Simulation summary

AsCo3Mn3P2 [No. 174] was studied in WC, where its net spin moment equals 1.0 μB/atom. Within PET-OMat-S+D3(BJ) (machine-learned potential), S8Sn3Zr [No. 166] (-0.75% (0001) biaxial strain) is found to have a frequency of the lowest Γ-point optical mode (negative values denote imaginary frequencies) of 14.97 cm⁻¹. Within GGA-PBEsol, CdGa2O6Pb [No. 148] (under an applied pressure of 3 GPa) is found to have a calculated smallest direct gap of 1.136 eV. Within r²SCAN, AlCdTe4Tl [No. 82] is found to have an E_f of -0.4 eV per atom. Within GGA-PBEsol, O4RuTa [No. 65] (under an applied pressure of 15 GPa) is found to have a unit-cell edge length a of 6.346 Å, a length of lattice vector b of 6.447 Å, a unit-cell parameter c of 3.087 Å, a D_calc of 9.098 g/cc and a ⟨dNN⟩ of 1.961 Å. Within HSE06@PBE, ordered Ga0.75Al0.25Te0.125Se0.875 [No. 156] (-1% (10-10) biaxial strain) is found to have a calculated smallest direct gap of 1.268 eV. Within r²SCAN, Hg6SeTe5 [No. 10] is found to have an atomic volume of 29 A^3/atom. Within LDA+SOC, Bi2MgSn [No. 160] is found to have an atomic volume of 36 A^3/atom. Within MACE-MPA-0 (machine-learned potential), ordered Mg0.5Zn0.5O [No. 156] (P3m1 atomic arrangement with 50% mixed pairs) is found to have a total energy minus that of the P3m1 configuration in which 33% of pairs are unlike of -2.573 meV per atom. Within GGA-PBEsol, Pt2Mo-type Ni2V (-0.75% (010) biaxial strain) is found to have a unit-cell edge length a of 2.478 Å, a length of lattice vector b of 3.553 Å, a unit-cell parameter c of 7.449 Å, a D_calc of 8.523 g/cc, a ⟨dNN⟩ of 2.471 Å and a d_min(Ni–first shell) of 2.471 Å. When Ni2V (Immm) is measured, a = 2.559, b = 3.549, c = 7.641 Å (diffraction, on the paper's own axes). HNaO4Te [No. 14] was studied in LAK, where its electron band mass equals 0.52 m_0. Within r²SCAN, HfN6Zr5 [No. 12] (+0.75% (010) biaxial strain) is found to have a unit-cell edge length a of 16.95 Å, a length of lattice vector b of 3.215 Å, a unit-cell parameter c of 5.649 Å, a D_calc of 8.224 g/cc, a ⟨dNN⟩ of 2.273 Å and a d_min(Hf–first shell) of 2.248 Å.